{"compound": "PtAu2In", "space_group": "I-4m2", "method": "DFT (LDA)", "energy of formation [eV/atom]": -0.2}
{"compound": "GaPS2TeSe", "space_group": "P1", "method": "DFT-HSE06", "theoretical smallest direct gap [eV]": 2.557}
{"compound": "Co9NiIr2", "space_group": "P-62m", "method": "DFT-r2SCAN", "energy of formation [eV/atom]": 0.0}
{"compound": "MgS₂Sr", "space_group": "P4/mmm, No. 123", "method": "DFT-PBEsol", "remark": "without LO-TO splitting", "top optical phonon [cm-1]": 306}
{"compound": "C₂Ge₂Mn₃V", "space_group": "P3m1, No. 156", "method": "r2SCAN+rVV10", "volume [Å³/atom]": 11}
{"compound": "Hf₄Si₄TaW₃", "space_group": "I4̄2m, No. 121", "method": "WC", "density of states within about 0.4 eV of the Fermi level [states/eV per atom]": 0.487}
{"compound": "Al₃GaN₄", "space_group": "P4̄3m, No. 215", "system": "+1.5% biaxial strain in the (001) plane", "method": "GW (G0W0 from r2SCAN)", "theoretical band gap [eV]": 4.8, "lab value": "Al0.75Ga0.25N (alloy, wurtzite, P63mc): band gap = 5.25 eV (film, 300 K, deep-UV photoluminescence)"}
{"compound": "nickel phosphorus triselenide", "space_group": "C2/m, No. 12", "system": "+3.6% biaxial strain in the (001) plane", "method": "DFT-HSE06", "remark": "not the ground state", "largest spin moment on one atom [μB]": 1.526}
{"compound": "GeMgNi", "space_group": "P4/nmm, No. 129", "method": "DFT-PBEsol", "phonon-limited resistivity at 300 K [μΩ cm]": 16}
{"compound": "Co₄Rh", "space_group": "I4/m, No. 87", "method": "DFT-HSE06", "density of states within about 0.4 eV of the Fermi level [states/eV per atom]": 0.461, "spin polarisation near the Fermi level [%]": -47.44, "largest spin moment on one atom [μB]": 2.086}
{"compound": "palladium diantimonide", "space_group": "Pnnm, No. 58", "method": "vdW-DF3-opt2", "volume [Å³/atom]": 24, "lab value": "PdSb2 (Pa-3): volume = 22.45 Å³/atom (diffraction)"}
{"compound": "zinc carbodiimide", "space_group": "I4̄m2, No. 119", "method": "DFT-r2SCAN", "hole mass (harmonic mean over directions) [m_e]": 0.835}
{"compound": "AlTiW", "space_group": "P6₃/mmc, No. 194", "method": "DFT-HSE06", "density of states within about 0.2 eV of the Fermi level [states/eV per atom]": 0.374}
{"compound": "CdMgTi₄", "space_group": "Cmmm, No. 65", "method": "HSEsol", "volume [Å³/atom]": 18}
{"compound": "paramontroseite vanadium(IV) oxide", "system": "+2% biaxial strain in the (001) plane", "method": "DFT-r2SCAN", "lowest optical phonon at the zone centre (negative if imaginary) [cm⁻¹]": -84.71}
{"compound": "Ge₄Mn₃Ti₅", "space_group": "C2/m, No. 12", "method": "mBEEF", "remark": "doubtful", "net moment [μB/atom]": 0.4}